{"compound": "ordered CdGeAs0.5P1.5", "space_group": "C2", "system": "-2% [100] uniaxial strain", "method": "DD-r²SCANH", "computed energy gap [eV]": 1.37}
{"compound": "GeAs4STe6", "space_group": "P-3m1", "method": "LDA", "computed energy gap [eV]": 0.22}
{"compound": "TaRu2Cu", "space_group": "Fm-3m", "method": "PBEsol", "computed energy gap [eV]": 0.00}
{"compound": "AgAuS", "space_group": "P2_1/m", "method": "HSE06+D3(BJ)", "computed energy gap [eV]": 0.56}
{"compound": "ZrNi2Cu", "space_group": "I-4m2", "method": "HSE06", "computed energy gap [eV]": 0.00}
{"compound": "PtCu", "space_group": "Pmmn", "method": "PBEsol", "computed energy gap [eV]": 0.00}
{"compound": "Bi3ScS3Te3", "space_group": "Pm", "method": "PBEsol0", "computed energy gap [eV]": 2.01}
{"compound": "ordered MgSnP1.5As0.5", "space_group": "C2", "method": "HISS", "computed energy gap [eV]": 2.39}
{"compound": "Co3PtNi2", "space_group": "P3m1", "method": "HSE06", "remark": "doubtful: the cell isn't fully relaxed", "computed energy gap [eV]": 0.00}
{"compound": "MnGeN2", "space_group": "P6_3/mmc", "observed": "MnGeN2 (Pna21): band gap 2.5 eV (powder, diffuse reflectance)", "method": "r2SCAN", "computed energy gap [eV]": 0.00}
{"compound": "3R-WS2", "system": "+1.2% [11-20] uniaxial strain", "observed": "unstrained WS2 (3R, R3m): optical gap 2.07 eV", "method": "DSH", "computed energy gap [eV]": 1.59}
{"compound": "zinc-blende Si0.5Ge0.5", "space_group": "F-43m", "system": "+2.25% [110] uniaxial strain", "observed": "Si0.5Ge0.5 (alloy, amorphous): optical gap 1.43 eV (film, hydrogenated a-Si,Ge:H, about 50 at.% Ge, magnetron sputtered, Tauc plot)", "method": "HSE06", "computed energy gap [eV]": 0.88}
{"compound": "Sc3TaO7", "space_group": "C222_1", "method": "DD-PBE0", "computed energy gap [eV]": 5.46}
{"compound": "Hf2Si", "space_group": "I4/mcm", "system": "+1.2% (001) biaxial strain", "method": "HSEsol", "computed energy gap [eV]": 0.00}
{"compound": "Al2NP", "space_group": "Cm", "system": "uniaxial ε_[100] = -3%, ε_⊥ = 0", "method": "sX-LDA", "computed energy gap [eV]": 0.56}
{"compound": "Cd2MnS3", "space_group": "P6_3mc", "method": "HISS", "remark": "not the ground state", "computed energy gap [eV]": 2.51}
{"compound": "ordered ZrCuAgIn0.5Al0.5", "space_group": "P-4m2", "system": "fixed Zr2Pd2Ag2InAl cell", "method": "HSE12s+SOC", "computed energy gap [eV]": 0.00}
{"compound": "RhPdZnAl", "space_group": "P4mm", "system": "-1.5% [110] uniaxial strain", "method": "HSE06", "computed energy gap [eV]": 0.00}
{"compound": "BaMgPt2Zn", "space_group": "I-4m2", "method": "HSE06", "computed energy gap [eV]": 0.00}
{"compound": "Ca2MoO5", "space_group": "C2", "system": "under 3 GPa pressure", "method": "SCAN", "computed energy gap [eV]": 3.39}
{"compound": "Bi5SbWO12", "space_group": "P1", "system": "+4.5% (010) biaxial strain", "method": "DD-PBE0", "computed energy gap [eV]": 3.68}
{"compound": "CaSc2ZrO6", "space_group": "R3", "system": "under 7.5 GPa pressure", "method": "HSE03", "computed energy gap [eV]": 5.94}
{"compound": "hexagonal InGaO3", "system": "-0.75% [11-20] uniaxial strain", "observed": "unstrained InGaO3 (β-Ga2O3 type, C2/m): band gap 3.3 eV (approximate)", "method": "DD-r²SCANH", "computed energy gap [eV]": 4.37}
{"compound": "Fe2NiGa", "space_group": "F-43m", "system": "fixed Fe2NiSi cell", "method": "HSE06", "computed energy gap [eV]": 0.00}
{"compound": "GaBNAs", "space_group": "P3m1", "method": "HSE06", "computed energy gap [eV]": 0.37}
{"compound": "paramontroseite VO2", "space_group": "Pnma", "system": "+2% biaxial strain in the (001) plane", "observed": "unstrained VO2 (phase not stated): band gap 0.6 eV (insulating phase)", "method": "HISS", "remark": "doubtful", "computed energy gap [eV]": 2.32}
{"compound": "LaRh2NiB", "space_group": "P4/mmm", "method": "HISS", "computed energy gap [eV]": 0.00}
{"compound": "SrTaN2", "space_group": "R-3m", "method": "PBEsol+SOC", "computed energy gap [eV]": 0.00}
{"compound": "In5AlP4As2", "space_group": "P3m1", "method": "LDA", "computed energy gap [eV]": 0.24}
{"compound": "ordered Hf0.5Zr0.25Ti0.25N", "space_group": "P3m1", "method": "HSEsol", "computed energy gap [eV]": 0.00}
{"compound": "Cd3Te2Se", "space_group": "Cmc2_1", "method": "HSE06", "computed energy gap [eV]": 1.54}
{"compound": "RbCsPtF6", "space_group": "P312", "method": "DD-RSH-CAM", "computed energy gap [eV]": 10.01}